Calculated properties

[r2SCAN] ordered HgSe0.5Te0.5 (space group R3m): volume per atom = 32.5 A^3/atom
[r2SCAN] HfTaNbRu3 (space group P4mm): volume per atom = 16.1 A^3/atom
[PET-OMat-S (machine-learned potential)] Ca2Zn3 (space group P-3m1): volume per atom = 26.5 A^3/atom
[HSE06] V2Al (space group I4/mmm): volume per atom = 13.9 A^3/atom
[HISS] Sn3NO4F3 (space group R3): volume per atom = 18.1 A^3/atom
[r2SCAN] SrB2S4 (space group Cccm): volume per atom = 19.6 A^3/atom [experiment: SrB2S4 (R-3): volume 21.93 Å³/atom (diffraction)]
[PBEsol] Al3NPAs (space group Imm2), +1% uniaxial strain along [010]: volume per atom = 17.1 A^3/atom
[PBEsol] SrYScTe4 (space group P2/m), +2.4% biaxial strain in the (001) plane: volume per atom = 35.4 A^3/atom
[r2SCAN+D3(BJ)-ATM] Sn3Si4C3 (space group Cm): volume per atom = 16.3 A^3/atom
[BEEF-vdW] breithauptite (NiSb) (space group P63/mmc): volume per atom = 17.9 A^3/atom [experiment: volume 17.22 Å³/atom (diffraction)]
[WC] Nb6As5P (space group P-62m): volume per atom = 17.0 A^3/atom
[PET-OMat-S (machine-learned potential)] ZnSiO3 ilmenite, under 10 GPa: volume per atom = 8.9 A^3/atom [experiment: ZnSiO3 (C2/c) at ambient pressure: volume 11.05 Å³/atom (diffraction)]
[PBEsol] NaSnS2 (space group R-3m): volume per atom = 21.7 A^3/atom
[PBEsol] K2NiF4-type Ba2RuO4 (space group I4/mmm): volume per atom = 14.7 A^3/atom
[HSE06] Mg2ZrS3O (space group Cm): volume per atom = 21.3 A^3/atom
[PBEsol] TaNbPt2 (space group C2/m), +2.4% biaxial strain in the (001) plane: volume per atom = 16.4 A^3/atom
[MACE-MPA-0 (machine-learned potential)] MnAgF6 (space group R-3): volume per atom = 14.4 A^3/atom
[PET-OMAD-S+D3(BJ) (machine-learned potential)] ordered As2Se1.5Te1.5 (space group Cm), biaxial ε∥ = -3%, (100) plane: volume per atom = 22.8 A^3/atom
[N12] Sc2PC (space group R-3m): volume per atom = 14.6 A^3/atom
[r2SCAN+SOC] ZrPtGa (space group P63/mmc), under uniaxial strain of +0.75% in the [11-20] direction: volume per atom = 17.2 A^3/atom
[HSE06] Nb3V2CN4 (space group P3m1): volume per atom = 9.9 A^3/atom
[r2SCAN] GaSb (space group R-3m): volume per atom = 29.1 A^3/atom
[PBEsol] ScPbIO6 (space group P312): volume per atom = 14.6 A^3/atom
[r2SCAN] NbAu4 (space group Fmmm): volume per atom = 17.5 A^3/atom